La3AlO (Pm-3m, #221), S-for-O substitution (S_O), 1 in 8
functional: r2SCAN meta-GGA
mean density of states in a window of roughly ±0.4 eV centred on EF: 0.671 states/eV per atom

Rh4Pd (Immm, #71)
functional: r2SCAN+rVV10
mean density of states in a window of roughly ±0.4 eV centred on EF: 1.439 states/eV per atom

W3Si5C8 (Cm, #8), neutral antisite Si on the C sublattice (Si_C) (site 4 of 8), 32-atom cell
functional: optPBE-vdW
mean density of states in a window of roughly ±0.4 eV centred on EF: 0.229 states/eV per atom

Zr3PdCu2Al3 (P31m, #157), neutral antisite Zr on the Cu sublattice (Zr_Cu), 27-atom cell
functional: GGA-PBEsol
mean density of states in a window of roughly ±0.4 eV centred on EF: 0.623 states/eV per atom

Ba4Ru3O10 (Cmce, #64)
functional: GGA-PBEsol
mean density of states in a window of roughly ±0.4 eV centred on EF: 0.555 states/eV per atom
spin polarization around the Fermi energy: -3.73 %
highest spin moment of any atom: 0.493 μB
experiment: ordered moment 1 μB (for Ru, neutron powder diffraction)

Ag3Cu4 (R3, #146), Fe-for-Cu substitution (Fe_Cu) (site 1 of 2), 1 in 16
functional: GGA-PBEsol
mean density of states in a window of roughly ±0.4 eV centred on EF: 0.357 states/eV per atom
spin polarization around the Fermi energy: -19.46 %
net μ_spin per cell: 2.895 μB
highest spin moment of any atom: 2.889 μB

Pt6AuSn (P4/mmm, #123)
functional: MS1
mean density of states in a window of roughly ±0.4 eV centred on EF: 0.874 states/eV per atom

Si2CGe (Pmc21, #26), neutral Si-site vacancy (V_Si) (site 3 of 4), 32-atom cell
functional: r2SCAN+SOC
mean density of states in a window of roughly ±0.4 eV centred on EF: 0.115 states/eV per atom